crystal & symmetry & system & functional & remark & result & expt. \\
\hline
A15 V₃Sn & - & - & r²SCAN+rVV10 & - & cell volume per atom 14.9 Å^3/atom & volume 15.35 Å³/atom (diffraction) \\
CuInAl3GaO8 & R3m & -1.5% biaxial strain in the (0001) plane & PET-MAD-S 1.6 (machine-learned potential) & - & lowest zone-center optical phonon frequency (negative if imaginary) 74.18 cm⁻¹ & - \\
Cs₂TeN₂ & R3̄m & - & WC & - & computed energy band gap 1.31 eV & - \\
PbGeS₂ & Amm2 & - & rev-vdW-DF2 & - & E_f -0.51 eV atom⁻¹ & - \\
Ba₃In₂O₆ & I4/mmm & - & r²SCAN & - & E_f -2.41 eV atom⁻¹ & - \\
fluorine & C2/m & P = 3 GPa & rVV10 & - & computed smallest direct gap 1.671 eV & - \\
Nb₄MoSi & Cmmm & - & HSE & - & cell volume per atom 16.6 Å^3/atom & - \\
V₃Au₂ & I4/mmm & - & r²SCAN & - & DOS near EF (about ±0.2 eV) 0.723 states/eV per atom & - \\
FePd & I41/amd & +1% biaxial strain in the (001) plane, other dimensions held & GGA-PBEsol & - & DOS near EF (about ±0.2 eV) 1.053 states/eV per atom; Fermi-surface average of vF 2.803 10⁵ m/s; degree of spin polarisation around EF -73.43 %; maximum local spin moment 2.978 Bohr magnetons; strain energy 3.433 meV/atom; mean in-plane stress σ∥ (positive = tensile) 4.007 GPa & unstrained FePd (CuAuI type, P4/mmm): ordered moment 2.85 μB (for Fe) \\
RuRh₂ & Immm & - & DFT-LDA & doubtful: it includes the strain energy of another functional's geometry & E_f 0.02 eV atom⁻¹ & - \\
BaTiV2O8 & P-3m1 & - & HSE & - & computed smallest direct gap 3.825 eV & - \\
RhCu & R3̄m & in the PtCu lattice & BEEF-vdW & - & magnetization M 0.23 μB per atom & - \\
NbRh₂ & Cmmm & - & r²SCAN & - & DOS near EF (about ±0.2 eV) 0.599 states/eV per atom & - \\
SrGe₂Te₃ & P3̄m1 & - & HSE & - & E_f -0.59 eV atom⁻¹ & - \\
Sn₂GeSi & Fmm2 & - & GFN1-xTB (tight binding) & doubtful: it relaxed to a cell whose proportions differ from the given one's by over 8%; without LO-TO splitting & highest Γ-point phonon frequency 352 cm⁻¹ & - \\
Sc₂BiTe & C2/m & - & HSE & - & DOS near EF (about ±0.4 eV) 0.465 states/eV per atom & - \\